Calculated properties

Calculations on YCoGaTe5 in P-1 with r²SCAN+rVV10 yield an E_f of -0.66 eV/atom.
Calculations on Mn2O3(OH) in #6 with r²SCAN+U yield a ρ of 4.62 g/cm^3 and a formation energy with respect to competing phases of 3 meV/atom.
Experimentally, Li2AlBO4 (P21/c) has a volume of 10.18 Å³/atom (293 K, diffraction). Calculations on Li2AlBO4 in I-4 with DFT-r2SCAN yield a cell volume per atom of 8.6 A^3/atom.
With AFQMC on cohesion (against r²SCAN), we obtain for zirconium titanate in #13 an AFQMC correction to the cohesive energy of 0.01 eV/atom.